{"formula": "ZnGa₂S₄ (zinc gallium sulfide)", "sg": "P4̄2m", "xc": "DFT-PBEsol", "remark": "without LO-TO splitting", "top optical phonon [cm-1]": 344}
{"formula": "cubic CdTe", "case": "+1% biaxial strain in the (111) plane", "xc": "DFT-PBE", "remark": "without LO-TO splitting", "top optical phonon [cm-1]": 129, "lab value": "unstrained CdTe (F-43m): highest zone-centre phonon 141 cm⁻¹ (Raman scattering)"}
{"formula": "Nowotny–Juza LiZnP", "case": "-1% biaxial strain in the (001) plane", "xc": "DFT-PBE", "remark": "without LO-TO splitting", "top optical phonon [cm-1]": 369, "lab value": "unstrained LiZnP (F-43m): highest zone-centre phonon 363 cm⁻¹ (Raman scattering)"}
{"formula": "GaInAsSb", "sg": "P3m1", "xc": "PET-MAD-S 1.6 (machine-learned potential)", "remark": "without LO-TO splitting", "top optical phonon [cm-1]": 238}
{"formula": "SiSe2", "sg": "P42/mnm", "xc": "PET-OMat-S+D3(BJ) (machine-learned potential)", "remark": "without LO-TO splitting", "top optical phonon [cm-1]": 390, "lab value": "SiSe2 (bulk chain structure of edge-sharing tetrahedra, Ibam): highest zone-centre phonon 515 cm⁻¹ (Raman)"}
{"formula": "KNaAl₂Te₄ (potassium sodium aluminum telluride)", "sg": "I422", "case": "+1.5% uniaxial strain along [001]", "xc": "DFT-PBEsol", "remark": "without LO-TO splitting", "top optical phonon [cm-1]": 331}
{"formula": "ScAl₂N₃ (scandium aluminum nitride)", "sg": "P6₃mc", "case": "on the lattice of GaAl2N3", "xc": "DFT-PBEsol", "remark": "without LO-TO splitting", "top optical phonon [cm-1]": 875}
{"formula": "ordered CdS₀.₅Te₀.₅", "sg": "P3m1", "xc": "PBE+D3", "remark": "without LO-TO splitting", "top optical phonon [cm-1]": 253}
{"formula": "CaCl2", "sg": "R-3m", "xc": "PBE+D3(BJ)", "remark": "without LO-TO splitting", "top optical phonon [cm-1]": 230}
{"formula": "Sn₂GeSiO₈", "sg": "C2/m", "xc": "SevenNet-l3i5 (machine-learned potential)", "remark": "without LO-TO splitting", "top optical phonon [cm-1]": 773}
{"formula": "rocksalt LiF", "case": "+1.6% uniaxial strain along [001], other dimensions held", "xc": "DFT (LDA)", "remark": "without LO-TO splitting", "top optical phonon [cm-1]": 353, "lab value": "unstrained LiF (Fm-3m): highest zone-centre phonon 305.2 cm⁻¹"}
{"formula": "In₂Al₂As₃Sb", "sg": "R3m", "xc": "SevenNet-0 (machine-learned potential)", "remark": "without LO-TO splitting", "top optical phonon [cm-1]": 300}